WMoSe2Te2 [P3m1] by optB88-vdW -> cell volume per atom 24.4 Å^3/atom
IrCo2 [P-3m1], +1.2% uniaxial strain along [0001] by MACE-MPA-0 (machine-learned potential) (remark: not the ground state) -> cell volume per atom 12.5 Å^3/atom
NiCu3 [C2/m], +1.5% biaxial strain in the (001) plane by DFT-PBEsol -> cell volume per atom 11.2 Å^3/atom
ZrS3 [P2_1/m] by r2SCAN+D3(BJ) -> cell volume per atom 20.8 Å^3/atom
VTaCSi [R3m] by DFT-r2SCAN -> cell volume per atom 12.8 Å^3/atom
InGaPAs [R3m] by RPBE -> cell volume per atom 25.9 Å^3/atom
CuAl [Pm-3m] by DFT-PBEsol -> cell volume per atom 12.9 Å^3/atom; vs observed: CuAl (C2/m): volume 14.03 Å³/atom (diffraction)
Hf3TiC4 [Pmmm], -2% biaxial strain in the (001) plane by PET-OMAD-S (machine-learned potential) -> cell volume per atom 11.4 Å^3/atom